formula & space group & system & experimental value & method & remark & result \\
\hline
Hg3Mg3SeTe5 & P3m1 & - & - & DFT (r2SCAN) & - & D_calc 5.762 g cm⁻³; mean NN distance 2.775 Å; a 4.559 Å; c 22.28 Å; average of the 4 shortest interatomic distances from the Mg site 2.767 Å \\
TiW & Cmmm & [010]–[100] shear strain: +2.4% & - & PET-MAD-S 1.6 (machine-learned potential) & - & strain energy Es 2.293 meV/atom; τ 1.929 GPa \\
ErV & P-6m2 & - & - & PET-OMat-S (machine-learned potential) & doubtful: it relaxed to a cell whose proportions differ from the given one's by over 8% & ΔHf 0.65 eV atom⁻¹ \\
Li8ZrO6 & R-3 & at 9 GPa & Li8ZrO6 (R-3) at ambient pressure: density 2.99 g/cm³ & DFT (PBEsol) & - & a 5.316 Å; c 15.06 Å; D_calc 3.281 g cm⁻³; mean NN distance 1.877 Å \\
Al4SeS3 & P3m1 & - & - & GW (G0W0@PBE) & - & calculated band gap Eg 2.22 eV \\
ordered W0.75Mo0.25S1.25Se0.75 & Pm & 8 GPa & - & rev-vdW-DF2 & - & a 5.453 Å; b-axis lattice constant 3.153 Å; c 11.89 Å; D_calc 8.488 g cm⁻³; mean NN distance 2.422 Å; shortest W–X distance (X in the first shell) 2.388 Å \\
NbMo2ReS8 & - & sheet, +3% biaxial strain in its plane & - & RPBE & - & EA 4.69 eV \\
CoCu3 & Cmmm & - & - & DFT (PBEsol) & - & net magnetization 0.32 μB/atom \\
Pb2TiTaO6 & P4/mmm & -0.8% axial strain in the [110] direction & - & DFT (PBE) & - & average DOS within approximately ±0.2 eV of the Fermi level 0.311 states/eV per atom; electron spin polarization in an energy window around EF 23.94 %; strain energy Es 0.395 meV/atom; longitudinal stress in uniaxial tension (+) or compression (−) -1.156 GPa \\
ordered In0.5Al0.5As0.5Sb0.5 & P3m1 & - & - & PBE+D3(BJ) & - & lowest zone-center optical phonon frequency (negative if imaginary) 37.95 1/cm \\
S & P3121 & - & - & DFT (PBE) & doubtful & hole effective mass mh* harmonically averaged over directions 2.504 m₀ \\
ordered Sn0.125Si0.875 & P-43m & biaxially strained by -1% in the (001) plane & - & PET-OMAD-S (machine-learned potential) & - & volume per atom 21.3 Å^3/atom \\
ordered Sc0.25In0.25Al0.25Ga0.25N & Imma & biaxially strained by -1.6% in the (010) plane & - & DFT (r2SCAN) & - & calculated band gap Eg 2.51 eV \\
SnMgO2 & P4mm & 4 GPa & - & hybrid DFT (HSE06) & - & calculated band gap Eg 1.67 eV \\
ZrVC2 & R-3m & -3.6% [11-20] uniaxial strain, lateral dimensions fixed & - & DFT (LDA) & - & average DOS within approximately ±0.2 eV of the Fermi level 0.399 states/eV per atom; ⟨vF⟩ 4.318 10⁵ m/s; strain energy Es 24.12 meV/atom; longitudinal stress in uniaxial tension (+) or compression (−) -21.24 GPa \\
ordered GaTe0.5Se0.5 & P-6m2 & 2 GPa & - & r²SCAN+D3(BJ) & - & lowest zone-center optical phonon frequency (negative if imaginary) 26.56 1/cm \\
PdIr2Si3 & P4mm & - & - & SevenNet-l3i5 (machine-learned potential) & doubtful: it relaxed to a cell whose proportions differ from the given one's by over 8% & volume per atom 14.3 Å^3/atom \\
Mn5Fe5B4Si2 & Cm & - & - & DFT (PBEsol) & - & net magnetization 1.04 μB/atom \\
Hf3SnSe2S6 & - & atomically thin sheet, in-plane εxx = εyy = +3% & - & DFT (PBE) & - & calculated band gap Eg 0.00 eV \\
RuCoSi4 & R-3m & 4.5 GPa & - & DFT (PBEsol) & - & volumetric strain -2.264 % \\
PdAsSe & Immm & 20 GPa & PdAsSe (P213) at ambient pressure: volume 18.87 Å³/atom (diffraction) & rev-vdW-DF2 & - & volume per atom 16.3 Å^3/atom \\
YMoSe3 & P3m1 & biaxially strained by +2.4% in the (0001) plane & - & DFT (r2SCAN) & - & calculated band gap Eg 0.00 eV \\
P2O3 & - & atomically thin sheet & - & MACE-MPA-0+D3(BJ) (machine-learned potential) & - & ΔHf -1.65 eV atom⁻¹ \\
Pd3Nb2Se8 & Pbam & -1% biaxial strain in the (001) plane & - & DFT (r2SCAN) & doubtful & electron band mass 0.55 m₀ \\